{"compound": "YCuSSe", "space_group": "Cmm2", "method": "PBEsol", "bulk modulus [GPa]": 73}
{"compound": "Pt5RuGe2Si", "space_group": "Amm2", "method": "PBEsol", "bulk modulus [GPa]": 215}
{"compound": "AlAsO4", "space_group": "Cmcm", "method": "PBEsol", "bulk modulus [GPa]": 109, "experimental value": "AlAsO4 (low-quartz type, P3121): bulk modulus 36 GPa (single crystal, single-crystal X-ray diffraction in diamond-anvil cell)"}
{"compound": "ordered Mg0.75Zn0.25ZrBi", "space_group": "I4mm", "method": "PET-OMAD-S (machine-learned potential)", "bulk modulus [GPa]": 54}
{"compound": "Ag2BiSbSe4", "space_group": "P2/m", "method": "MACE-MPA-0 (machine-learned potential)", "bulk modulus [GPa]": 53}
{"compound": "Mg3BN3", "space_group": "P4/mmm", "method": "MACE-MPA-0 (machine-learned potential)", "bulk modulus [GPa]": 92}
{"compound": "Pt2ZnCu5", "space_group": "I4/mmm", "method": "PBEsol", "bulk modulus [GPa]": 194}
{"compound": "Zn3SeTe2", "space_group": "I-4m2", "method": "PET-MAD-S 1.6+D3(BJ) (machine-learned potential)", "bulk modulus [GPa]": 53}
{"compound": "Ag4CuSi", "space_group": "P4/mmm", "method": "PET-OMat-S (machine-learned potential)", "bulk modulus [GPa]": 82}
{"compound": "Ti3N", "space_group": "P6322", "method": "HSE06", "bulk modulus [GPa]": 181}
{"compound": "LaYO2BrI", "space_group": "Imm2", "method": "HSE06+D3(BJ)", "bulk modulus [GPa]": 42}
{"compound": "Pd4Cu2InSn", "space_group": "Cmmm", "method": "HSE06", "bulk modulus [GPa]": 148}
{"compound": "Nb11Ru", "space_group": "Immm", "method": "PBEsol", "bulk modulus [GPa]": 195}
{"compound": "Pd3Al", "space_group": "I4/mmm", "method": "PET-OMAD-S (machine-learned potential)", "bulk modulus [GPa]": 177}
{"compound": "MgVAsO2F8", "space_group": "Cm", "method": "HSE06+D3(BJ)", "bulk modulus [GPa]": 27}
{"compound": "ordered Ba0.5Sr0.5Mg2", "space_group": "F-43m", "method": "MACE-MPA-0 (machine-learned potential)", "bulk modulus [GPa]": 22}
{"compound": "Na2H2SSe", "space_group": "Pm", "method": "PBEsol", "bulk modulus [GPa]": 21}
{"compound": "CaPdCu", "space_group": "Imma", "method": "PET-OMat-S (machine-learned potential)", "bulk modulus [GPa]": 79}
{"compound": "MgBeZn2S4", "space_group": "R3m", "method": "PET-OMAD-S (machine-learned potential)", "bulk modulus [GPa]": 73}
{"compound": "PdAgNiSn2", "space_group": "P3m1", "method": "HSE06", "bulk modulus [GPa]": 111}
{"compound": "V2Pd", "space_group": "Fd-3m", "method": "PET-OMat-S (machine-learned potential)", "bulk modulus [GPa]": 159}
{"compound": "YZrSnC", "space_group": "P-3m1", "method": "HSE06", "bulk modulus [GPa]": 108}
{"compound": "MgCd2SeTe2", "space_group": "P3m1", "method": "PET-OMAD-S (machine-learned potential)", "bulk modulus [GPa]": 40}
{"compound": "CaZrIr2Al", "space_group": "I-4m2", "method": "HSE12s", "bulk modulus [GPa]": 129}
{"compound": "HgZn7S8", "space_group": "P3m1", "method": "PBEsol", "bulk modulus [GPa]": 75}
{"compound": "ordered Mg0.25Cd0.75Te0.25S0.75", "space_group": "Cm", "method": "HSEsol", "bulk modulus [GPa]": 57}
{"compound": "Na2LiZr3Rh3Sn3", "space_group": "Imm2", "method": "PBEsol", "bulk modulus [GPa]": 125}
{"compound": "TiSi3C4", "space_group": "R3m", "method": "GFN1-xTB (tight binding)", "bulk modulus [GPa]": 191}
{"compound": "Sc6Al2CO", "space_group": "Fm-3m", "method": "HSEsol", "bulk modulus [GPa]": 113}
{"compound": "half-Heusler LiCaP", "space_group": "F-43m", "method": "PET-OMAD-S (machine-learned potential)", "bulk modulus [GPa]": 45}
{"compound": "LaAu5", "space_group": "P6/mmm", "method": "HSE06", "bulk modulus [GPa]": 114}
{"compound": "Ba4Au2CuAgAs4", "space_group": "Imm2", "method": "PBEsol", "bulk modulus [GPa]": 58}